PBEsol+DMFT run on Cr3Si (Fm-3m), +1.6% uniaxial strain along [001], other dimensions held finished: computed energy band gap = 0.00 eV [experimental value: unstrained Cr3Si (A15, Pm-3n): band gap = 0 eV (metallic, no gap)]
hybrid DFT (HSE06) run on MgGeO3 (R32, rhombohedral), in the unit cell of MgSiO3 finished: computed energy band gap = 6.10 eV [experimental value: unstrained MgGeO3 (Pbca): optical gap = 5.68 eV (polycrystal, 295 K, diffuse reflectance)]
r²SCAN+D3(BJ)-ATM run on CaV2O6 (C2/m) finished: computed energy band gap = 3.20 eV
DFT-LDA run on Zr4S2Te5Se (P1, triclinic) finished: computed energy band gap = 0.00 eV
hybrid DFT (HSE06) run on Sr2Bi2O7 (Imma, orthorhombic), uniaxially strained by -1.6% along [001] finished: computed energy band gap = 1.81 eV
MS-B86bl run on In3Ga2N4As (R3m), +1.5% uniaxial strain along [0001] finished: computed energy band gap = 0.00 eV
hybrid DFT (HSE06) run on Mg2Ti2Zr (I4/mmm) finished: computed energy band gap = 0.00 eV
revTPSS run on Zr4AsN2S (P-6m2, hexagonal) finished: computed energy band gap = 0.00 eV
HSE12s run on Nb2O5 (C2/m, monoclinic), uniaxially strained by +2% along [001] finished: computed energy band gap = 4.27 eV [experimental value: unstrained Nb2O5 (amorphous): band gap = 3.4 eV]
DFT (r2SCAN) run on PdPt3Al8 (Pm-3m, cubic) finished: computed energy band gap = 0.00 eV
rVV10 run on Cd4MgTe5 (R3m) finished: computed energy band gap = 0.66 eV
HSE06+D3(BJ) run on AgBrCl (P21/m), -1% uniaxial strain along [010] finished: computed energy band gap = 0.00 eV
evGW0@r²SCAN run on SnGe2Te3 (Cm) finished: computed energy band gap = 0.29 eV
SCAN+rVV10 run on ordered AlAs0.5Sb0.5 (P-4m2, tetragonal), (001) in-plane biaxial strain of +1.2% finished: computed energy band gap = 0.94 eV
WC run on MgZn2Se3 (I-4m2, tetragonal), (001) in-plane biaxial strain of -2% finished: computed energy band gap = 1.53 eV
DFT (r2SCAN) run on CaAuF5 (P-1, triclinic) finished: computed energy band gap = 2.97 eV
DFT-LDA run on Au2CaGeSe2Te2 (C2, monoclinic), in the unit cell of Au2CaSiSe2Te2 finished: computed energy band gap = 0.00 eV
GW (G0W0@r²SCAN) run on NaCuC2 (P4/mmm, tetragonal), uniaxially strained by -1% along [100] finished: computed energy band gap = 2.00 eV
rSCAN run on Rb4HCl2Br (P2/m) finished: computed energy band gap = 3.78 eV
MS1 run on ZnSe (R3m, rhombohedral) finished: computed energy band gap = 1.69 eV [experimental value: ZnSe (phase not stated): band gap = 2.8 eV (77 K)]
r²SCAN+D3(BJ) run on Te2P2Se (R-3m), on the lattice of Te2As2Se finished: computed energy band gap = 0.22 eV
DD-RSH-CAM run on LuScS2BrCl (Pmm2, orthorhombic) finished: computed energy band gap = 4.08 eV
DD-PBE0 run on NaCl-type BaO, +4.5% [001]/[110] shear strain (remark: doubtful: differences from other cells or methods may come from unequal k-meshes, smearings or other settings) finished: computed energy band gap = 3.93 eV [experimental value: unstrained BaO (rocksalt, Fm-3m): band gap = 4.0 eV]
PBEsol0 run on ScIn2N3 (P-3m1, trigonal) finished: computed energy band gap = 2.85 eV